Computed values

When SbTaZr2 in P4/mmm is calculated with OFR2, the formation energy is -0.38 eV per atom. When S2Y in Immm is calculated with WC, the median energy of the optical transitions is 5.220 eV. We ran HSE06 on In2SeS in P4/mmm (1 + 1 superlattice) and found that its computed band gap is 0.00 eV. We ran HSE06 on Ir2Pb3 in P-3m1 (remark: doubtful: it relaxed to a cell whose proportions differ from the given one's by over 8%) and found that its formation energy is 0.24 eV per atom. When TaNbAu6Zn4 in P4/mmm (1 + 1 superlattice) is calculated with MACE-MPA-0 (machine-learned potential), the shear modulus (Hill average) is 33.34 GPa, the Young's modulus (Hill average) is 92.32 GPa, the elastic constant C11 is 161.6 GPa, the elastic constant C12 is 113.2 GPa, the elastic constant C13 is 124.9 GPa and the elastic constant C33 is 151.2 GPa. We ran optB88-vdW on Cd2CsRbSb2 in P4mm and found that its volume is 36.8 Å³ per atom. When Au2Ti in Cmcm is calculated with PBEsol, the density is 14.82 g/cm³, the mean distance to the nearest neighbour is 2.786 Å, the lattice constant a is 3.939 Å, the lattice constant c is 4.143 Å and the mean distance from Ti to its 12 nearest neighbours is 2.855 Å. When ZrV2Mn in P4/mmm is calculated with BEEF-vdW, the formation energy is 0.01 eV per atom. When AlInK2Sb2 in Cm (1 + 1 superlattice) is calculated with PET-OMAD-S (machine-learned potential), the bulk modulus is 22 GPa. We ran PBEsol on FeNb2 in I4/mmm and found that its shear modulus (Hill average) is 41.97 GPa, its Young's modulus (Hill average) is 117.6 GPa, its elastic constant C11 is 257.2 GPa, its elastic constant C12 is 192.8 GPa, its elastic constant C13 is 163.6 GPa and its elastic constant C33 is 243.4 GPa. When Ru3Ta2Ti2W in P4mm (2 + 2 superlattice) is calculated with PBEsol, the density of states within about 0.4 eV of the Fermi level is 0.581 states/eV per atom, the shear modulus (Hill average) is 92.04 GPa, the Young's modulus (Hill average) is 245.2 GPa, the highest zone-centre vibration of the computed cell is 342.1 cm⁻¹, the Poisson's ratio (Hill average) is 0.332 and the longitudinal speed of sound in a polycrystal is 5.322 km/s. We ran rev-vdW-DF2 on SSeSn2 in P-1 (2 + 2 superlattice) (remark: doubtful) and found that its hole mass (harmonic mean over directions) is 0.127 m_e. We ran WC on S2Se2SrY2 in P2/m (1 + 1 superlattice) (remark: doubtful) and found that its hole mass (harmonic mean over directions) is 0.538 m_e. When β-Cr2N in P-31m is calculated with HSE06, the volume is 9.2 Å³ per atom. Measurements on it find a volume of 9.97 Å³/atom (diffraction). When As2Mg2PSbSn2 in P1 (2 + 2 superlattice) is calculated with SCAN, the hole mass (harmonic mean over directions) is 0.171 m_e. We ran MACE-MPA-0 (machine-learned potential) on Ba2NbO6Ta in Pmma (2 + 2 superlattice) and found that its bulk modulus is 158 GPa. When MnO2SSeSr2Zn in P3m1 (1 + 1 superlattice) is calculated with WC, the net magnetic moment is 0.62 μB per atom. We ran r2SCAN on GeSi6Sn in I-4 (3 + 3 superlattice) and found that its hole mass (harmonic mean over directions) is 0.193 m_e. When CaIrO3-type GeMgO3 is calculated with HSE06, the lattice constant a is 2.804 Å, the lattice constant b is 9.334 Å, the lattice constant c is 6.920 Å, the density is 5.315 g/cm³, the mean distance to the nearest neighbour is 1.925 Å and the mean distance from Ge to its 6 nearest neighbours is 1.900 Å. As measured, GeMgO3 (ilmenite, R-3) has a density of 4.97 g/cm³. When Al2Te3 in I41md is calculated with vdW-DF2, the hole mass (harmonic mean over directions) is 0.441 m_e. We ran PBEsol on Co3Ni3Pt2 in Pmmm (1 + 1 superlattice) and found that its density is 13.20 g/cm³, its mean distance to the nearest neighbour is 2.529 Å, its lattice constant a is 3.589 Å, its lattice constant b is 3.643 Å, its lattice constant c is 7.148 Å and its mean distance from Co to its 12 nearest neighbours is 2.545 Å. We ran HSE06 on CaCu4Mg2Sr in P4/mmm (1 + 1 superlattice) and found that its computed band gap is 0.00 eV. When TiNiPt2AlGa in Pmm2 (2 + 2 superlattice) is calculated with PBEsol, the formation energy is -0.68 eV per atom. When Zr2PtCo3Ge4 in P-4m2 is calculated with MACE-MPA-0 (machine-learned potential), the volume is 15.4 Å³ per atom. We ran PBEsol on AgAu8InLa2 in P-4m2 (1 + 1 superlattice) and found that its volume is 20.2 Å³ per atom. When LuY in P-3m1 (2 + 2 superlattice) is calculated with r2SCAN, the volume is 31.2 Å³ per atom. When CaGePd2Si in P4/nmm is calculated with HISS, the density of states within about 0.4 eV of the Fermi level is 0.347 states/eV per atom. When AlAu2 in Pnma is calculated with HSE06, the density of states within about 0.4 eV of the Fermi level is 0.179 states/eV per atom. When Rb2Cd2SbBi in P4mm is calculated with LAK (remark: doubtful: it includes the strain energy of another functional's geometry), the formation energy is -0.45 eV per atom. When La2SeSF2 in P21/m (2 + 2 superlattice) is calculated with TPSSh, the computed band gap is 1.86 eV. When Au2MgTa in P4/mmm is calculated with WC, the density of states within about 0.4 eV of the Fermi level is 0.550 states/eV per atom. We ran PBEsol on Mn3RhTi4 in P4/mmm and found that its volume is 13.1 Å³ per atom.